First-principles data

1. triclinic NaLi3PtO4 (sodium lithium platinum oxide) in P1, Cm order with 54% unlike pairs: r2SCAN volume 10.7 Å³ per atom
2. tetragonal intermetallic V7Co in I4/mmm: PBEsol volume 12.4 Å³ per atom
3. tetragonal Co2TiSi2 (cobalt titanium silicide) in I4/mmm: HSE06 volume 12.4 Å³ per atom
4. tetragonal intermetallic Ba5LiZn4 in P4/mmm: PET-MAD-S 1.6 (machine-learned potential) volume 35.1 Å³ per atom
5. Cr2NbWN4 in P3m1: PET-OMat-S (machine-learned potential) volume 11.6 Å³ per atom
6. tetragonal intermetallic Zr3Rh2Cu in P4/mmm: r2SCAN volume 17.5 Å³ per atom
7. BaCaSi4 in P6/mmm: r2SCAN volume 22.6 Å³ per atom
8. monoclinic intermetallic Fe3Co6Ni2Pd4 in Cm, Cm order with 33% unlike pairs: PET-OMat-S (machine-learned potential) volume 12.4 Å³ per atom
9. tetragonal CaGa2S4 (calcium gallium sulfide) in I4/m: r2SCAN volume 24.1 Å³ per atom; vs measured: CaGa2S4 (P21/c): volume = 22.55 Å³/atom (270 K, diffraction)
10. cubic intermetallic PuRh3 in Pm-3m, +3% biaxial strain in the (110) plane: PBEsol volume 15.7 Å³ per atom; vs measured: unstrained PuRh3 (Pm-3m): volume = 16.51 Å³/atom (diffraction)
11. Ti3Si4C7 in R3m, +0.8% biaxial strain in the (0001) plane: SevenNet-l3i5+D3(BJ) (machine-learned potential) volume 11.4 Å³ per atom
12. epsilon1-Cu3Ge in Pmmn, -2% uniaxial strain along [100]: r2SCAN volume 12.3 Å³ per atom
13. rhombohedral P in R-3m, +2.4% uniaxial strain along [0001]: PET-OMAD-S+D3(BJ) (machine-learned potential) volume 19.6 Å³ per atom; vs measured: unstrained P (Cmce): volume = 19.03 Å³/atom (293 K, diffraction)
14. Ni2AuSn4 in R-3m, at 2.5 GPa: PET-OMat-S (machine-learned potential) volume 19.8 Å³ per atom
15. rhombohedral Ga5N2PAs2 in R3m: PBEsol volume 17.4 Å³ per atom
16. orthorhombic Sc3HfN4 (scandium hafnium nitride) in Cmmm, -3% uniaxial strain along [001]: PBEsol volume 11.0 Å³ per atom